According to PBE, V [Im-3m] has a DOS within ~0.4 eV of EF of 1.587 states/eV per atom. At the PET-OMat-S (machine-learned potential) level, antifluorite dipotassium monosulfide (+2% uniaxial strain along [111]) shows a mean atomic volume of 35.0 Å3/atom. In the lab, unstrained K2S (Fm-3m) shows a volume of 33.65 Å³/atom (diffraction).